GGA-PBEsol run on Ni3PdSiGe3 [Pm] finished: density of electronic states g(E) within roughly 0.2 eV on either side of the Fermi level = 0.284 states/eV per atom
LDA run on Ti4CN3 [R-3m], biaxially strained by +1.5% in the (0001) plane finished: density of electronic states g(E) within roughly 0.2 eV on either side of the Fermi level = 0.373 states/eV per atom
GGA-PBE run on NbZr2N3 [P-3m1] finished: density of electronic states g(E) within roughly 0.2 eV on either side of the Fermi level = 0.361 states/eV per atom
PBE+rVV10L run on SnCuAg2 [P3m1] finished: density of electronic states g(E) within roughly 0.2 eV on either side of the Fermi level = 0.345 states/eV per atom
LDA run on V2S5 [Cmmm], at 1 GPa finished: density of electronic states g(E) within roughly 0.2 eV on either side of the Fermi level = 0.728 states/eV per atom, largest local spin magnetic moment μ_spin = 0.000 μB
GGA-PBEsol run on Ni4GeSi [C2/m], using the Pt4GeSi cell parameters finished: density of electronic states g(E) within roughly 0.2 eV on either side of the Fermi level = 0.611 states/eV per atom
PW91 run on Nb3Ta2N5 [R-3m] finished: density of electronic states g(E) within roughly 0.2 eV on either side of the Fermi level = 0.463 states/eV per atom
GGA-PBEsol run on InSn3Ni3 [Cm] finished: density of electronic states g(E) within roughly 0.2 eV on either side of the Fermi level = 0.507 states/eV per atom
WC run on MnFePt6 [P4/mmm] finished: density of electronic states g(E) within roughly 0.2 eV on either side of the Fermi level = 0.813 states/eV per atom, near-EF spin polarization = 3.64 %, largest local spin magnetic moment μ_spin = 3.850 μB
GGA-PBEsol run on CuSn [P4/mmm] finished: density of electronic states g(E) within roughly 0.2 eV on either side of the Fermi level = 0.388 states/eV per atom
GGA-PBEsol run on CoRuB2 [P21/m] finished: density of electronic states g(E) within roughly 0.2 eV on either side of the Fermi level = 0.863 states/eV per atom
PW91 run on TiAl3-type Ga3Nb finished: density of electronic states g(E) within roughly 0.2 eV on either side of the Fermi level = 0.163 states/eV per atom, Fermi-surface average of vF = 3.350 10⁵ m/s
GGA-PBEsol run on Cu2CaGe2 [I4/mmm] finished: density of electronic states g(E) within roughly 0.2 eV on either side of the Fermi level = 0.304 states/eV per atom, direction-averaged Drude plasma frequency = 6.031 eV, free-carrier plasma energy in the ab plane = 5.434 eV, intraband plasma frequency ωp (E ∥ c) = 7.076 eV, direction-averaged resistivity scaling figure of merit (ρ0λ) = 12.27 10⁻¹⁶ Ω m², ρ0λ within the basal plane = 14.58 10⁻¹⁶ Ω m²
PBE+D3(BJ) run on Pt2VSe4Te2 [C2/m], uniaxially strained by -0.8% along [010] finished: density of electronic states g(E) within roughly 0.2 eV on either side of the Fermi level = 0.541 states/eV per atom, near-EF spin polarization = 58.55 %, largest local spin magnetic moment μ_spin = 1.516 μB, strain energy per atom = 0.329 meV/atom, σ_uniaxial (tensile > 0) = -0.645 GPa
MS2 run on MnPd2Cu [Fm-3m] finished: density of electronic states g(E) within roughly 0.2 eV on either side of the Fermi level = 0.225 states/eV per atom, near-EF spin polarization = -1.54 %, largest local spin magnetic moment μ_spin = 3.996 μB
GGA-PBE run on LaLi3 [Fm-3m] finished: density of electronic states g(E) within roughly 0.2 eV on either side of the Fermi level = 1.235 states/eV per atom, Fermi-surface average of vF = 2.069 10⁵ m/s
GGA-PBE run on AuGaOTe [R3m], at 2 GPa finished: density of electronic states g(E) within roughly 0.2 eV on either side of the Fermi level = 0.269 states/eV per atom
GGA-PBE run on RuScLa2O6 [Fm-3m] finished: density of electronic states g(E) within roughly 0.2 eV on either side of the Fermi level = 0.323 states/eV per atom, near-EF spin polarization = -74.27 %, largest local spin magnetic moment μ_spin = 0.798 μB
GGA-PBE run on NiPdCoFe [Pmmm], uniaxially strained by +3% along [010] finished: density of electronic states g(E) within roughly 0.2 eV on either side of the Fermi level = 0.743 states/eV per atom, near-EF spin polarization = -60.38 %, largest local spin magnetic moment μ_spin = 2.927 μB, strain energy per atom = 4.290 meV/atom, σ_uniaxial (tensile > 0) = 3.947 GPa
GGA-PBE run on PdZnAl6 [Pmmm], -3% uniaxial strain along [100] finished: density of electronic states g(E) within roughly 0.2 eV on either side of the Fermi level = 0.337 states/eV per atom, strain energy per atom = 3.351 meV/atom, σ_uniaxial (tensile > 0) = -2.433 GPa
GGA-PBEsol run on Ga4Cu4NiPd [P4mm] (remark: doubtful: the k-mesh, or the interpolation on it, may be too coarse) finished: density of electronic states g(E) within roughly 0.2 eV on either side of the Fermi level = 0.397 states/eV per atom
WC run on Ga2NP [P3m1] finished: density of electronic states g(E) within roughly 0.2 eV on either side of the Fermi level = 0.082 states/eV per atom
GGA-PBEsol run on Ta [Im-3m] finished: density of electronic states g(E) within roughly 0.2 eV on either side of the Fermi level = 1.333 states/eV per atom, Fermi-surface average of vF = 6.043 10⁵ m/s
optB88-vdW run on L12 Pt3Ti (remark: doubtful) finished: density of electronic states g(E) within roughly 0.2 eV on either side of the Fermi level = 0.365 states/eV per atom
GGA-PBE run on Cd2SnTe3 [I4/mmm] finished: density of electronic states g(E) within roughly 0.2 eV on either side of the Fermi level = 0.279 states/eV per atom
GGA-PBEsol run on Li [Im-3m] finished: density of electronic states g(E) within roughly 0.2 eV on either side of the Fermi level = 0.480 states/eV per atom, Fermi-surface average of vF = 8.387 10⁵ m/s, direction-averaged Drude plasma frequency = 6.714 eV, direction-averaged resistivity scaling figure of merit (ρ0λ) = 9.436 10⁻¹⁶ Ω m² [lab value: plasma energy 6.4 eV (Drude fit to optical data)]
SCAN run on GeSiCSn [R3m] finished: density of electronic states g(E) within roughly 0.2 eV on either side of the Fermi level = 0.348 states/eV per atom, Fermi-surface average of vF = 8.604 10⁵ m/s
GGA-PBE run on SnPt6Si [P4/mmm], pressure: 1.5 GPa finished: density of electronic states g(E) within roughly 0.2 eV on either side of the Fermi level = 0.332 states/eV per atom
GGA-PBEsol run on Ni3CoFe3 [Cm] finished: density of electronic states g(E) within roughly 0.2 eV on either side of the Fermi level = 0.997 states/eV per atom, near-EF spin polarization = -58.10 %, largest local spin magnetic moment μ_spin = 2.527 μB
GGA-PBEsol run on Sn2ZrHfTe8, two-dimensional structure finished: density of electronic states g(E) within roughly 0.2 eV on either side of the Fermi level = 0.384 states/eV per atom
GGA-PBEsol run on Al2RhCo [P4/mmm], pressure: 12 GPa finished: density of electronic states g(E) within roughly 0.2 eV on either side of the Fermi level = 0.361 states/eV per atom, near-EF spin polarization = 13.18 %, largest local spin magnetic moment μ_spin = 0.184 μB
rSCAN run on Ni2CoFe [Cmmm] finished: density of electronic states g(E) within roughly 0.2 eV on either side of the Fermi level = 0.627 states/eV per atom, Fermi-surface average of vF = 4.091 10⁵ m/s, near-EF spin polarization = -59.54 %, largest local spin magnetic moment μ_spin = 3.000 μB